formula	symmetry	case	functional	remark	volume [Å³/atom]	lab value
orthorhombic carbon bisulfide (CS₂)	Cmce	at 1 GPa	r2SCAN+D3(BJ)	-	23	-
hexagonal LuNi₅	P6/mmm	+2% uniaxial deformation along [0001]	PET-OMat-S (machine-learned potential)	-	13	unstrained LuNi5 (P6/mmm): volume 13.39 Å³/atom (diffraction)
rhombohedral Sr₂BiI	R3̄m	-	LDA	-	38	-
cubic NaBaTiBiO₆	F4̄3m	-1% biaxial strain parallel to (001)	SevenNet-0+D3(BJ) (machine-learned potential)	-	13	-
LiMgLa2Co2Si4	C222	-	r²SCAN	-	18	-
tetragonal WPd₂Pt	I4/mmm	+1.5% biaxial strain parallel to (001)	PBEsol	-	15	-
RuCoIr6	P4/mmm	at 5 GPa	r²SCAN	-	14	-
orthorhombic LaPdZn₂Si	Imm2	-	PET-OMAD-S (machine-learned potential)	doubtful: it relaxed to a cell whose proportions differ from the given one's by over 8%	18	-